First-principles data

With HSE06 hybrid DFT, we obtain for larnite (dicalcium silicate) a computed lowest direct bandgap of 6.64 eV.
Calculations on Ge$_2$ON$_2$ in Cmc2$_1$ with r2SCAN meta-GGA yield a shear modulus G of 66 GPa and a Young's modulus E of 157 GPa.
With r2SCAN, with independent particles, we obtain for TbZnAl in P63/mmc an imaginary part of the film's refractive index at 365 nm of 2.24 and an optical constant n of the film at a wavelength of 365 nm of 2.92.
Calculations on the (103) surface of LiBa2In7 in P-4m2 with r2SCAN+rVV10 yield a surface energy σ of 0.8 J m⁻².
Calculations on NaAs (sodium arsenide) in P2$_1$2$_1$2$_1$ with HSE06 hybrid DFT yield a computed lowest direct bandgap of 1.21 eV, a density of 3.34 g/cm³ and an E$_{compound}$ − E$_{competing}$ phases of -38 meV/atom.
With r2SCAN meta-GGA, we obtain for scandium aluminate perovskite in Pnma a BTE-calculated LTC along the a axis at 300 K using r2SCAN of 11.62 W/(m K), a lattice thermal conductivity along the b axis at 300 K (BTE, r2SCAN) of 10.78 W/(m K), a κ$_{ph}$ ∥ c (300 K, BTE, r2SCAN) of 12.61 W/(m K), a κ-weighted median phonon MFP (r2SCAN, BTE, 300 K) of 39.5 nm, an isotope-pure κ$_{ph}$ at T = 300 K, averaged over directions (BTE, r2SCAN) of 11.70 W/(m K) and a four-phonon (4ph) share of scattering among the phonons responsible for heat transport at 300 K from the Peierls–Boltzmann equation in r2SCAN of 7.1 %.
With r2SCAN meta-GGA, we obtain for CoNb$_3$S$_6$ (cobalt niobium sulfide) in P6$_3$22 a total magnetic moment per atom of 0.0 Bohr magnetons per atom.
With r2SCAN meta-GGA, we obtain for a (01-12)-oriented surface of Ag-Au compound Ag$_6$Au$_7$ in R-3m a work function φ of 4.8 eV.
With r2SCAN meta-GGA, we obtain for CaZn$_2$As$_2$ (calcium zinc arsenide) in P-3m1 (temperature: 600, carriers: electrons, doping: 19) an electron drift mobility along the second-best axis at T = 600 K from AMSET of 146 cm² V⁻¹ s⁻¹, a polar optical phonon (POP) fraction of intrinsic electron scattering at 600 K of 90 %, a polar optical phonon scattering rate of electrons in the pure crystal at 600 K of 79.0 per ps, an AMSET-calculated mobility at 600 K for an electron concentration of 10¹⁹ cm⁻³ of 83 cm² V⁻¹ s⁻¹, a σ (AMSET, n$_e$ = 10¹⁹ cm⁻³, T = 600 K) of 133 S/cm and an AMSET-calculated best-axis power factor (PF) at 600 K, maximized over electron concentration of 32.7 μW/(cm K²).
Calculations on Pd$_2$Te (palladium telluride) in Cmc2$_1$ with r2SCAN meta-GGA yield a ΔH$_f$ of -0.3 eV per atom.
With r2SCAN+U, we obtain for Ca$_2$Cu$_3$O$_5$ (calcium copper oxide) in Cmmm a highest Γ-point phonon frequency without LO–TO splitting of 647 1/cm, a relative contribution of the strongest band to the total infrared intensity of 18 %, an I$_{IR}$ of the most intense line of 1099 km/mol per formula unit, a volume-normalised total infrared band strength of 50.85 km/mol per Å³ and a strongest IR peak wavenumber of 583 1/cm.
With r2SCAN meta-GGA, we obtain for Os$_2$Ge$_3$ (osmium germanide) in Pbcn a K$_0$ of 210 GPa.
With HSE06 hybrid DFT, we obtain for Ba$_2$SmInSe$_5$ (barium samarium indium selenide) in Cmc2$_1$ (remark: without spin-orbit coupling) an n-type Fermi surface complexity factor N$_v$*K* from HSE06 of 1, an effective mass m* of electrons along the axis of smallest mass from the HSE06 hybrid functional of 0.17 m_0, a maximum eigenvalue of the electron effective mass tensor at the HSE06 level of 0.49 m_0, a minimum vertical separation between the two lowest conduction bands near the CBM (HSE06) of 0.50 eV, an assured n-type complexity factor calculated with the HSE06 hybrid functional of 1 and an assured HSE06 electron DOS effective mass of 0.26 m_0.
Calculations on La$_2$GaN$_3$ (lanthanum gallium nitride) in C2/c with strained cells' levels (r2SCAN, without spin-orbit coupling) yield a CBM deformation potential E$_{def}$ of 1.8 eV.
Calculations on SrSb$_3$O$_6$ in R-3 with r2SCAN meta-GGA yield a hyperbolic bandwidth of 0.43 eV, a CIE 1976 a,b chroma of 12, a lightness index L* of 45, an a* of -4, a CIE 1976 colour parameter b* of -11 and a solar-weighted absorptance of a planar surface of 77 %.
In experiments on NbSi2 (P6222), the volume is 14.60 Å³/atom (diffraction). Calculations on niobium disilicide in Cmcm with r2SCAN meta-GGA yield a cell volume per atom of 15 Å³ per atom.